crystal	symmetry	case	method	remark	result	observed
scandium gallium oxide (ScGaO3)	R32	at 8 GPa	DFT (PBEsol)	-	unit-cell parameter a 5.100 Å; length of lattice vector c 13.70 Å; density 5.250 g/cm^3; average nearest-neighbor distance ⟨d_NN⟩ 1.970 Å; mean distance d_avg of the 6 nearest atoms from the Ga site 2.001 Å	-
GeSiO4	C2221	-	DFT (PBE)	-	unit-cell parameter a 7.181 Å; unit-cell parameter b 7.190 Å; length of lattice vector c 7.114 Å; density 2.979 g/cm^3; average nearest-neighbor distance ⟨d_NN⟩ 1.655 Å	-
CsKH6SnO6	R3	-	DFT (r2SCAN)	-	unit-cell parameter a 6.945 Å; length of lattice vector c 12.55 Å; density 3.732 g/cm^3; average nearest-neighbor distance ⟨d_NN⟩ 1.297 Å; shortest bond length from O to its first coordination sphere 0.978 Å; d_max from O to its first coordination shell 0.980 Å	-
trigonal Se	P3221	-	PBE+D3(BJ)	-	unit-cell parameter a 4.059 Å; length of lattice vector c 5.134 Å; density 5.369 g/cm^3; average nearest-neighbor distance ⟨d_NN⟩ 2.445 Å; shortest bond length from Se to its first coordination sphere 2.445 Å; d_max from Se to its first coordination shell 2.445 Å	a = 4.36 Å (hexagonal, 298 K), density = 4.8088 g/cm³ (trigonal gray, X-ray density)
orthorhombic TaNi3	-	-	DFT (PBEsol)	-	unit-cell parameter a 4.193 Å; unit-cell parameter b 5.046 Å; length of lattice vector c 4.493 Å; density 12.47 g/cm^3; average nearest-neighbor distance ⟨d_NN⟩ 2.498 Å; shortest bond length from Ni to its first coordination sphere 2.489 Å	a = 4.25, b = 5.114, c = 4.542 Å (diffraction, on the paper's own axes)
Pb4FeRuTa2O12	I4/mmm	-	DFT (PBEsol)	-	unit-cell parameter a 5.631 Å; length of lattice vector c 16.06 Å; density 10.04 g/cm^3; average nearest-neighbor distance ⟨d_NN⟩ 2.114 Å; shortest bond length from Pb to its first coordination sphere 2.654 Å; d_max from Pb to its first coordination shell 3.011 Å	-
zirconium titanium nitride (ZrTiN2)	R-3m	-	DFT (PBEsol)	-	unit-cell parameter a 3.103 Å; length of lattice vector c 30.41 Å; density 6.565 g/cm^3; average nearest-neighbor distance ⟨d_NN⟩ 2.182 Å; shortest bond length from N to its first coordination sphere 2.143 Å; d_max from N to its first coordination shell 2.248 Å	-
hafnium niobium carbide (Hf5NbC6)	C2/m	biaxial ε_∥ = +2%, (001) plane	DFT (r2SCAN)	-	unit-cell parameter a 17.25 Å; unit-cell parameter b 3.321 Å; length of lattice vector c 5.604 Å; density 11.63 g/cm^3; average nearest-neighbor distance ⟨d_NN⟩ 2.312 Å; shortest bond length from C to its first coordination sphere 2.290 Å	-
Al3PAs2	Imm2	-	DFT (PBEsol)	-	unit-cell parameter a 3.966 Å; unit-cell parameter b 11.89 Å; length of lattice vector c 5.601 Å; density 3.292 g/cm^3; average nearest-neighbor distance ⟨d_NN⟩ 2.400 Å; shortest bond length from Al to its first coordination sphere 2.372 Å	-
Sr2ZrTiO6	Pmm2	-	DFT (PBEsol)	-	unit-cell parameter a 4.014 Å; unit-cell parameter b 7.955 Å; length of lattice vector c 4.118 Å; density 5.182 g/cm^3; average nearest-neighbor distance ⟨d_NN⟩ 2.079 Å	-
Pt2Ni2GeSi3	Pm	biaxial ε_∥ = -0.8%, (100) plane	DFT (PBE)	-	unit-cell parameter a 5.426 Å; unit-cell parameter b 3.503 Å; length of lattice vector c 5.932 Å; density 9.783 g/cm^3; average nearest-neighbor distance ⟨d_NN⟩ 2.366 Å; shortest bond length from Ni to its first coordination sphere 2.302 Å	-
Ga2PAs	Pmc21	+3.6% uniaxial strain along [010]	DFT (PBE)	-	unit-cell parameter a 3.931 Å; unit-cell parameter b 7.112 Å; length of lattice vector c 6.498 Å; density 4.486 g/cm^3; average nearest-neighbor distance ⟨d_NN⟩ 2.425 Å; shortest bond length from Ga to its first coordination sphere 2.403 Å	-
Ti2SiGe	Pmmm	-1% axial strain in the [001] direction	DFT (PBEsol)	-	unit-cell parameter a 3.637 Å; unit-cell parameter b 3.773 Å; length of lattice vector c 4.319 Å; density 5.505 g/cm^3; average nearest-neighbor distance ⟨d_NN⟩ 2.620 Å; shortest bond length from Ge to its first coordination sphere 2.620 Å	-
Sn2CO6	C222	-	DFT (PBE)	-	unit-cell parameter a 5.471 Å; unit-cell parameter b 9.140 Å; length of lattice vector c 6.071 Å; density 3.779 g/cm^3; average nearest-neighbor distance ⟨d_NN⟩ 1.643 Å; shortest bond length from C to its first coordination sphere 1.396 Å	-
gallium nitride (GaN)	P63/mmc	at 4.5 GPa	rVV10	-	unit-cell parameter a 3.206 Å; length of lattice vector c 6.392 Å; density 4.887 g/cm^3; average nearest-neighbor distance ⟨d_NN⟩ 1.851 Å; shortest bond length from N to its first coordination sphere 1.851 Å; d_max from N to its first coordination shell 1.851 Å	GaN (wurtzite, P63mc) at ambient pressure: density = 6.1 g/cm³ (300 K)
Fe-Co-Ni compound Fe2CoNi2	R-3m	-	DFT (PBEsol)	-	unit-cell parameter a 2.474 Å; length of lattice vector c 30.29 Å; density 8.938 g/cm^3; average nearest-neighbor distance ⟨d_NN⟩ 2.461 Å	-
rock-salt TaC	-	-	DFT (PBE)	-	unit-cell parameter a 4.475 Å; density 14.30 g/cm^3; average nearest-neighbor distance ⟨d_NN⟩ 2.237 Å	a = 4.456 Å, density = 14.3 g/cm³ (face-centred cubic)
Mn3OF5	P-1	+1.5% biaxial strain in the (001) plane	DFT (PBEsol)	not the ground state	unit-cell parameter a 5.806 Å; unit-cell parameter b 5.832 Å; length of lattice vector c 7.518 Å; density 4.140 g/cm^3; average nearest-neighbor distance ⟨d_NN⟩ 2.016 Å; shortest bond length from O to its first coordination sphere 1.900 Å	-
Fe-Co-Ni compound FeCoNi2	Pmm2	biaxial ε_∥ = -1.2%, (100) plane	DFT (PBEsol)	-	unit-cell parameter a 3.525 Å; unit-cell parameter b 3.465 Å; length of lattice vector c 10.28 Å; density 9.210 g/cm^3; average nearest-neighbor distance ⟨d_NN⟩ 2.428 Å; shortest bond length from Ni to its first coordination sphere 2.420 Å	-
La2ScFeO6	P4/mmm	at 3 GPa	DFT (PBE)	-	unit-cell parameter a 3.960 Å; length of lattice vector c 7.819 Å; density 6.426 g/cm^3; average nearest-neighbor distance ⟨d_NN⟩ 2.098 Å; shortest bond length from Fe to its first coordination sphere 1.869 Å; d_max from Fe to its first coordination shell 1.980 Å	-
Zr6Co16Si7 G phase	-	-	DFT (PBE)	-	unit-cell parameter a 11.38 Å	a = 11.417 Å (Mg6Cu16Si7 type)
strontium yttrium gallium oxide (SrYGaO4)	I4mm	at 16 GPa	DFT (PBE)	-	unit-cell parameter a 3.707 Å; length of lattice vector c 11.98 Å; density 6.257 g/cm^3; average nearest-neighbor distance ⟨d_NN⟩ 2.024 Å; shortest bond length from O to its first coordination sphere 1.865 Å; d_max from O to its first coordination shell 2.268 Å	-
barium lanthanum chromium oxide (BaLa3Cr4O12)	Pm	-	PBE+U	-	unit-cell parameter a 5.556 Å; unit-cell parameter b 7.924 Å; length of lattice vector c 5.591 Å; ∠(a, c) of the conventional cell 90.40 deg	-
magnesium tin arsenide (MgSnAs2)	R3m	-1.5% axial strain in the [11-20] direction	DFT (PBEsol)	-	unit-cell parameter a 4.298 Å; length of lattice vector c 20.83 Å; density 4.430 g/cm^3; average nearest-neighbor distance ⟨d_NN⟩ 2.576 Å; shortest bond length from Mg to its first coordination sphere 2.529 Å; d_max from Mg to its first coordination shell 2.716 Å	-
Ru7Co	Amm2	+1% uniaxial strain along [001]	DFT (PBEsol)	-	unit-cell parameter a 2.667 Å; unit-cell parameter b 8.383 Å; length of lattice vector c 9.311 Å; density 12.23 g/cm^3; average nearest-neighbor distance ⟨d_NN⟩ 2.583 Å; shortest bond length from Ru to its first coordination sphere 2.571 Å	-
TaNbCN	P3m1	-	DFT (PBEsol)	-	unit-cell parameter a 3.244 Å; length of lattice vector c 5.851 Å; density 9.339 g/cm^3; average nearest-neighbor distance ⟨d_NN⟩ 2.019 Å; shortest bond length from Nb to its first coordination sphere 2.030 Å; d_max from Nb to its first coordination shell 2.094 Å	-
Mn3P2O8	P21/c	-	PBE+U	-	unit-cell parameter a 5.314 Å; unit-cell parameter b 6.775 Å; length of lattice vector c 10.13 Å; ∠(a, c) of the conventional cell 116.4 deg	a = 5.234, b = 6.674 Å (diffraction, on the paper's own axes)
lead hafnium titanium oxide (Pb2HfTiO6)	Pmm2	-	DFT (PBE)	-	unit-cell parameter a 4.054 Å; unit-cell parameter b 8.011 Å; length of lattice vector c 4.288 Å; density 8.785 g/cm^3; average nearest-neighbor distance ⟨d_NN⟩ 2.054 Å; minimum nearest-neighbour distance for Pb 2.504 Å	-
magnesium copper tin telluride (MgCu2SnTe4)	I-4	-1.5% axial strain in the [001] direction	DFT (PBEsol)	-	unit-cell parameter a 6.198 Å; length of lattice vector c 12.14 Å; density 5.561 g/cm^3; average nearest-neighbor distance ⟨d_NN⟩ 2.605 Å; shortest bond length from Sn to its first coordination sphere 2.808 Å; d_max from Sn to its first coordination shell 2.808 Å	-
PbHgSeTe	R3m	at 2 GPa	DFT (PBEsol)	-	unit-cell parameter a 4.260 Å; length of lattice vector c 20.40 Å; density 9.546 g/cm^3; average nearest-neighbor distance ⟨d_NN⟩ 2.930 Å; mean distance d_avg of the 6 nearest atoms from the Hg site 2.927 Å	-
zirconium platinum silicide (ZrPtSi)	Pnma	-	DFT (PBE)	-	unit-cell parameter a 6.652 Å; unit-cell parameter b 3.924 Å; length of lattice vector c 7.609 Å; density 10.51 g/cm^3; average nearest-neighbor distance ⟨d_NN⟩ 2.588 Å; shortest bond length from Zr to its first coordination sphere 2.774 Å	a = 6.597, b = 3.902, c = 7.539 Å (quoted from experiment, on the paper's own axes)
cesium hafnium zirconium iodide (Cs4HfZrI12)	R-3m	biaxial ε_∥ = +1%, (10-10) plane	DFT (PBEsol)	-	unit-cell parameter a 8.140 Å; length of lattice vector c 40.29 Å; density 4.968 g/cm^3; average nearest-neighbor distance ⟨d_NN⟩ 3.112 Å; shortest bond length from I to its first coordination sphere 2.827 Å; d_max from I to its first coordination shell 2.850 Å	-